LuTi30C31 (R-3)
functional: GGA-PBEsol
incompressibility: 263 GPa

Ni3CoO4 (R-3m)
functional: r2SCAN+U
incompressibility: 208 GPa

YNb2C3 (P-3m1)
functional: r²SCAN
incompressibility: 241 GPa

InGa2S4 (P1)
functional: r2SCAN+rVV10
incompressibility: 31 GPa

silver gallate (AgGaO2) (Pna21)
functional: r²SCAN
incompressibility: 113 GPa
measured: AgGaO2 (3-layer polytype, R-3m): bulk modulus = 169 GPa (powder, synchrotron XRD to 9.7 GPa)

Li3VS4 (I-42m)
functional: r²SCAN
incompressibility: 32 GPa

LiSr2Mg2ScN4 (P21/c)
functional: r²SCAN
incompressibility: 88 GPa

Cs3CuWSeS4 (P21/m)
functional: r2SCAN+rVV10
incompressibility: 14 GPa